PBE+D3(BJ) run on hexagonal YPbPI2 (space group P-6m2, #187), P = 2 GPa (remark: without LO-TO splitting) finished: highest-frequency Γ mode without LO–TO splitting = 373 1/cm
MACE-MPA-0 (machine-learned potential) run on LuScSi2O7 (space group C2) (remark: without LO-TO splitting) finished: highest-frequency Γ mode without LO–TO splitting = 1064 1/cm
LDA run on hexagonal MoSSe (space group P-6m2, #187) (remark: without LO-TO splitting) finished: highest-frequency Γ mode without LO–TO splitting = 464 1/cm; vs lab value: MoSSe (Janus 2H-type monolayer, P3m1): highest zone-centre phonon = 444 cm⁻¹ (monolayer, 10 K, Raman)
PET-OMAD-S (machine-learned potential) run on orthorhombic CaCl2 (space group Pnnm, #58) (remark: without LO-TO splitting) finished: highest-frequency Γ mode without LO–TO splitting = 246 1/cm
GFN1-xTB (tight binding) run on rock-salt TiN (space group Fm-3m, #225), ε_[111] = -3.6%, uniaxial (remark: without LO-TO splitting) finished: highest-frequency Γ mode without LO–TO splitting = 300 1/cm
PBE run on PbSnSSe (space group Pmm2), +1.5% shear strain between [010] and [100] (remark: without LO-TO splitting) finished: highest-frequency Γ mode without LO–TO splitting = 150 1/cm
PBEsol run on tetragonal SrLaAlO4 (space group I4mm, #107) (remark: without LO-TO splitting) finished: highest-frequency Γ mode without LO–TO splitting = 672 1/cm
PBE+D3(BJ) run on 1T-NbTe2 (space group P-3m1), -1.5% biaxial strain in the (0001) plane (remark: without LO-TO splitting) finished: highest-frequency Γ mode without LO–TO splitting = 265 1/cm; vs lab value: unstrained NbTe2 (monoclinic distorted 1T, C2/m): highest zone-centre phonon = 254.1 cm⁻¹ (Raman spectroscopy)
PBE run on rutile-type ZrO2 (space group P42/mnm, #136), (100) biaxial strain, ε = +2.4% (remark: without LO-TO splitting) finished: highest-frequency Γ mode without LO–TO splitting = 733 1/cm; vs lab value: unstrained ZrO2 (monoclinic, P21/c): highest zone-centre phonon = 757 cm⁻¹ (highest Raman-active mode, Raman spectroscopy)
PBEsol run on B1 CeS (remark: without LO-TO splitting) finished: highest-frequency Γ mode without LO–TO splitting = 292 1/cm
r2SCAN run on Bi, 2D form (remark: without LO-TO splitting) finished: highest-frequency Γ mode without LO–TO splitting = 146 1/cm
GFN1-xTB (tight binding) run on rhombohedral ordered Si0.5Ge0.5 (space group R3m, #160), (0001) biaxial strain, ε = +1% (remark: without LO-TO splitting) finished: highest-frequency Γ mode without LO–TO splitting = 395 1/cm; vs lab value: Si0.5Ge0.5 (diamond-type random alloy, Fd-3m): highest zone-centre phonon = 490 cm⁻¹ (film, 300 K, Raman scattering)
PBEsol run on ScGaN2 (space group R-3m), on the lattice of ScInN2 (remark: without LO-TO splitting) finished: highest-frequency Γ mode without LO–TO splitting = 527 1/cm
MACE-MPA-0 (machine-learned potential) run on monoclinic Y2HfTiO7 (space group Cm, #8) (remark: without LO-TO splitting) finished: highest-frequency Γ mode without LO–TO splitting = 778 1/cm
rev-vdW-DF2 run on PbCdSSe (space group R3m) (remark: without LO-TO splitting) finished: highest-frequency Γ mode without LO–TO splitting = 203 1/cm
PET-OMat-S (machine-learned potential) run on rhombohedral ordered Ga0.6Al0.4P (space group R3m, #160) (remark: without LO-TO splitting) finished: highest-frequency Γ mode without LO–TO splitting = 455 1/cm
LDA run on MgTi (space group R-3m), on the lattice of MgHf (remark: without LO-TO splitting) finished: highest-frequency Γ mode without LO–TO splitting = 215 1/cm
rigid-ion Morse (force field) run on orthorhombic ordered Sn0.5Si0.5O2 (space group Cmmm, #65), under +2.25% shear between [100] and [010] (remark: without LO-TO splitting) finished: highest-frequency Γ mode without LO–TO splitting = 939 1/cm
MACE-MPA-0 (machine-learned potential) run on triclinic Li4SnO4 (space group P-1, #2) (remark: without LO-TO splitting) finished: highest-frequency Γ mode without LO–TO splitting = 648 1/cm
PBEsol+D3(BJ) run on cubic K2S (space group Fm-3m, #225) (remark: without LO-TO splitting) finished: highest-frequency Γ mode without LO–TO splitting = 190 1/cm
PET-MAD-S 1.6+D3(BJ) (machine-learned potential) run on Rb4SrSe2F2 (space group P4/mmm) (remark: without LO-TO splitting) finished: highest-frequency Γ mode without LO–TO splitting = 258 1/cm
PET-OMAD-S (machine-learned potential) run on trigonal CaCd2As2 (space group P-3m1, #164) (remark: without LO-TO splitting) finished: highest-frequency Γ mode without LO–TO splitting = 188 1/cm
PW91 run on ScInN2 (space group P4/mmm) (remark: without LO-TO splitting) finished: highest-frequency Γ mode without LO–TO splitting = 494 1/cm
PET-OMAD-S+D3(BJ) (machine-learned potential) run on beta-GaS (space group P63/mmc, #194) (remark: without LO-TO splitting) finished: highest-frequency Γ mode without LO–TO splitting = 367 1/cm; vs lab value: highest zone-centre phonon = 360 cm⁻¹ (hexagonal layered, 300 K, Raman spectroscopy)
SevenNet-l3i5+D3(BJ) (machine-learned potential) run on tetragonal PbCd4S4Se (space group I-4m2, #119) (remark: without LO-TO splitting) finished: highest-frequency Γ mode without LO–TO splitting = 265 1/cm
PBEsol run on orthorhombic Ga4PAs2Sb (space group Pmm2, #25) (remark: without LO-TO splitting) finished: highest-frequency Γ mode without LO–TO splitting = 336 1/cm
PBEsol run on cubic Cs2GeF6 (space group Fm-3m, #225) (remark: without LO-TO splitting) finished: highest-frequency Γ mode without LO–TO splitting = 571 1/cm; vs lab value: highest zone-centre phonon = 614 cm⁻¹ (powder, Raman)
MACE-MPA-0 (machine-learned potential) run on orthorhombic TiZr2NbSi8 (space group Pmm2, #25) (remark: without LO-TO splitting) finished: highest-frequency Γ mode without LO–TO splitting = 449 1/cm
PET-OMat-S (machine-learned potential) run on MnFeCoIn (space group F-43m) (remark: without LO-TO splitting) finished: highest-frequency Γ mode without LO–TO splitting = 239 1/cm
PET-OMat-S (machine-learned potential) run on BaBiO2Cl (space group Cmcm), +1% biaxial strain in the (001) plane (remark: without LO-TO splitting) finished: highest-frequency Γ mode without LO–TO splitting = 543 1/cm
r2SCAN+D3(BJ) run on trigonal S (space group P3121, #152) (remark: without LO-TO splitting) finished: highest-frequency Γ mode without LO–TO splitting = 483 1/cm; vs lab value: S (orthorhombic (rhombic), Fddd): highest zone-centre phonon = 477 cm⁻¹ (100 K, Raman-active Ag internal mode, Raman scattering)
PBEsol run on cubic KTaO3 (space group Pm-3m, #221) (remark: without LO-TO splitting) finished: highest-frequency Γ mode without LO–TO splitting = 532 1/cm; vs lab value: highest zone-centre phonon = 546 cm⁻¹ (single crystal, 300 K, hyper-Raman scattering)